Computed values

DFT (r2SCAN) run on NiGe2 (Fm-3m) finished: net magnetic moment μ = 0.00 μB per atom
r2SCAN, at 300 K with vibrations run on fergusonite terbium niobate finished: mean atomic volume at T = 300 K (r²SCAN, lattice vibrations included) = 12.56 Å3/atom; vs lab value: volume 12.99 Å³/atom (296 K, diffraction)